{"compound": "GdHg", "space_group": "Pm-3m", "method": "DFT-PBEsol", "cell length a [Å]": 3.691, "volumetric mass density [g/cc]": 11.81, "average nearest-neighbor distance [Å]": 3.197, "minimum nearest-neighbour distance [Å]": 3.197, "experimental value": "a = 3.719 Å (CsCl type, 298 K)"}
{"compound": "HgS4Zn3", "space_group": "P-43m", "system": "substitutional cadmium on the mercury site, sublattice concentration 1/4", "method": "DFT-r2SCAN", "cell length a [Å]": 5.518, "doped-site bond distance d_avg, averaged over the 4 nearest neighbours [Å]": 2.506, "relative change in mean atomic volume [%]": -0.122}
{"compound": "AsIn2P", "space_group": "P3m1", "system": "substitutional silicon on the phosphorus site (site 3 of 4), sublattice concentration 1/12", "method": "DFT-r2SCAN", "cell length a [Å]": 4.236, "unit-cell edge length c [Å]": 27.98, "doped-site bond distance d_avg, averaged over the 4 nearest neighbours [Å]": 2.575, "relative change in mean atomic volume [%]": 0.292}
{"compound": "GeInPd4Pt", "space_group": "P4/mmm", "system": "substitutional aluminum on the platinum site, sublattice concentration 1/4", "method": "DFT-r2SCAN", "cell length a [Å]": 4.046, "unit-cell edge length c [Å]": 6.914, "doped-site bond distance d_avg, averaged over the 12 nearest neighbours [Å]": 2.818, "relative change in mean atomic volume [%]": 0.025}
{"compound": "full-Heusler Co2GaMn", "system": "substitutional aluminum on the gallium site, sublattice concentration 1/8", "method": "DFT-PBEsol", "cell length a [Å]": 5.632, "doped-site bond distance d_avg, averaged over the 8 nearest neighbours [Å]": 2.433, "relative change in mean atomic volume [%]": -0.047}
{"compound": "elemental gallium (Ga)", "space_group": "Cmcm", "method": "DFT-PBEsol", "cell length a [Å]": 2.713, "unit-cell parameter b [Å]": 8.068, "unit-cell edge length c [Å]": 3.317, "volumetric mass density [g/cc]": 6.378, "average nearest-neighbor distance [Å]": 2.709, "minimum nearest-neighbour distance [Å]": 2.709, "experimental value": "a = 2.9, b = 8.13, c = 3.17 Å (257 K, diffraction, on the paper's own axes); Ga (face-centred orthorhombic, Cmce): density = 5.91 g/cm³ (293 K)"}
{"compound": "α-SnO", "space_group": "P4/nmm", "method": "r2SCAN+rVV10", "cell length a [Å]": 3.793, "unit-cell edge length c [Å]": 4.764, "experimental value": "a = 3.81, c = 4.82 Å (B10 type)"}
{"compound": "Rb2Cu2TiS4", "space_group": "P42/mcm", "system": "Zr substituting for Ti, 1 in 4", "method": "DFT-r2SCAN", "cell length a [Å]": 5.625, "unit-cell edge length c [Å]": 13.32, "doped-site bond distance d_avg, averaged over the 4 nearest neighbours [Å]": 2.397, "relative change in mean atomic volume [%]": 1.477}
{"compound": "Br2Cl2CuRb2", "space_group": "Cmce", "method": "DFT-PBEsol", "cell length a [Å]": 16.25, "unit-cell parameter b [Å]": 7.113, "unit-cell edge length c [Å]": 7.113, "volumetric mass density [g/cc]": 3.757, "average nearest-neighbor distance [Å]": 2.638, "minimum nearest-neighbour distance [Å]": 2.268, "experimental value": "a = 16.256, b = 7.254, c = 7.261 Å (295 K, neutron powder diffraction, on the paper's own axes)"}
{"compound": "AlCo2Fe", "space_group": "Fm-3m", "method": "DFT-r2SCAN", "cell length a [Å]": 5.656, "experimental value": "a = 5.73 Å (polycrystal, X-ray diffraction)"}
{"compound": "two-layer pseudowollastonite (monocalcium silicate)", "system": "substitutional gold on the silicon site (site 2 of 2), sublattice concentration 1/6", "method": "DFT-HSE06", "cell length a [Å]": 11.71, "unit-cell parameter b [Å]": 7.034, "unit-cell edge length c [Å]": 10.63, "doped-site bond distance d_avg, averaged over the 4 nearest neighbours [Å]": 1.960, "relative change in mean atomic volume [%]": 2.439}
{"compound": "Cs2H6Si", "space_group": "Fm-3m", "method": "DFT-r2SCAN", "cell length a [Å]": 8.523}
{"compound": "BaZn2Bi2", "space_group": "I4/mmm", "system": "P substituting for Bi, 10% P", "method": "DFT-r2SCAN", "cell length a [Å]": 5.053, "unit-cell edge length c [Å]": 10.80, "doped-site bond distance d_avg, averaged over the 4 nearest neighbours [Å]": 2.531, "relative change in mean atomic volume [%]": -2.838}
{"compound": "Fe5Si3", "space_group": "P63/mcm", "system": "substitutional platinum on the iron site (15-fold site), sublattice concentration 1/20", "method": "DFT-r2SCAN", "cell length a [Å]": 6.733, "unit-cell edge length c [Å]": 4.674, "doped-site bond distance d_avg, averaged over the 15 nearest neighbours [Å]": 2.739, "relative change in mean atomic volume [%]": 1.046}
{"compound": "Ti5Zn2Al", "space_group": "I4/mmm", "system": "V substituting for Ti (next to 4 Al and 8 Ti), 1 in 20", "method": "DFT-r2SCAN", "cell length a [Å]": 3.989, "unit-cell edge length c [Å]": 15.84, "doped-site bond distance d_avg, averaged over the 12 nearest neighbours [Å]": 2.808, "relative change in mean atomic volume [%]": -0.836}
{"compound": "GeNi14V", "space_group": "P4/mmm", "method": "DFT-r2SCAN", "remark": "doubtful", "cell length a [Å]": 4.967, "unit-cell edge length c [Å]": 6.976}
{"compound": "Ag2LaSi2", "space_group": "I4/mmm", "system": "substitutional gallium on the silicon site, sublattice concentration 1/10", "method": "DFT-r2SCAN", "cell length a [Å]": 4.314, "unit-cell edge length c [Å]": 10.68, "doped-site bond distance d_avg, averaged over the 5 nearest neighbours [Å]": 2.596, "relative change in mean atomic volume [%]": 0.500}
{"compound": "AuInZr", "space_group": "F-43m", "system": "substitutional lead on the indium site, sublattice concentration 1/8", "method": "DFT-r2SCAN", "cell length a [Å]": 6.482, "doped-site bond distance d_avg, averaged over the 4 nearest neighbours [Å]": 2.851, "relative change in mean atomic volume [%]": 0.684}
{"compound": "PdPtSi", "space_group": "P4/nmm", "method": "DFT-r2SCAN", "cell length a [Å]": 3.817, "unit-cell edge length c [Å]": 6.198}
{"compound": "BC2CsF8", "space_group": "P21/m", "method": "DFT-r2SCAN", "cell length a [Å]": 5.922, "unit-cell parameter b [Å]": 7.475, "unit-cell edge length c [Å]": 8.125, "conventional unit-cell parameter β [°]": 101.1, "experimental value": "a = 5.958, b = 7.628, c = 8.3 Å (X-ray diffraction, on the paper's own axes)"}
{"compound": "β-indium(II) selenide", "system": "substitutional tellurium on the indium site, sublattice concentration 1/16", "method": "r2SCAN+D3(BJ)", "cell length a [Å]": 4.029, "unit-cell edge length c [Å]": 17.08, "doped-site bond distance d_avg, averaged over the 4 nearest neighbours [Å]": 3.007, "relative change in mean atomic volume [%]": 0.816}
{"compound": "Hf5Al11", "space_group": "P4mm", "system": "Ni substituting for Al (site 2 of 7), 1 in 22", "method": "DFT-r2SCAN", "cell length a [Å]": 4.040, "unit-cell edge length c [Å]": 16.80, "doped-site bond distance d_avg, averaged over the 12 nearest neighbours [Å]": 2.813, "relative change in mean atomic volume [%]": -1.019}
{"compound": "B6Co4O13", "space_group": "I-43m", "system": "substitutional nitrogen on the oxygen site (4-fold site), sublattice concentration 1/26", "method": "DFT-r2SCAN", "remark": "not the ground state", "cell length a [Å]": 7.446, "doped-site bond distance d_avg, averaged over the 4 nearest neighbours [Å]": 1.917, "relative change in mean atomic volume [%]": -0.816}
{"compound": "Ru2Si", "space_group": "Pnma", "system": "substitutional lead on the ruthenium site (site 1 of 2), 6.25% Pb-doped", "method": "DFT-r2SCAN", "cell length a [Å]": 5.327, "unit-cell parameter b [Å]": 4.075, "unit-cell edge length c [Å]": 7.428, "doped-site bond distance d_avg, averaged over the 13 nearest neighbours [Å]": 2.826, "relative change in mean atomic volume [%]": 3.276}